Calculations on tetragonal Zr₂CaSrO₆ (#123) (using the SrCaTi₂O₆ cell parameters) with PBE yield an average nearest-neighbour interatomic distance of 2.113 angstrom and a mean distance d_avg of the 6 nearest atoms from the Zr site of 1.958 angstrom.
With SevenNet-0 (machine-learned potential), we obtain for cubic MnKH₃ (#221) a volume per atom of 11.4 Å³ per atom.
Calculations on tetragonal lead(II) titanate with MACE-MPA-0 (machine-learned potential) yield an energy relative to the R3m phase of -24.45 meV atom⁻¹.
Calculations on cubic Au₃La₃As₄ (#220) with MACE-MPA-0 (machine-learned potential) yield a compression modulus of 72 GPa.
With PBE+U, we obtain for orthorhombic Lu₂EuSe₄ (#62) a unit-cell edge length a of 12.49 angstrom, a unit-cell parameter b of 4.075 angstrom and a length of lattice vector c of 14.75 angstrom.
Experiment gives unstrained La2Ti2O7 (P21) a volume of 12.65 Å³/atom (diffraction). With PBEsol, we obtain for orthorhombic lanthanum dititanate (#36) (uniaxial strain ε = -3.6% along [010]) a volume per atom of 12.2 Å³ per atom.
With PBE, we obtain for Ti3Co2NiSi3 (Amm2) (+1.5% uniaxial strain along [100]) a DOS within ~0.2 eV of E_F of 0.712 states/eV per atom.
Calculations on orthorhombic Al₃N₂As (#44) with SCAN yield a DOS within ~0.2 eV of E_F of 0.144 states/eV per atom.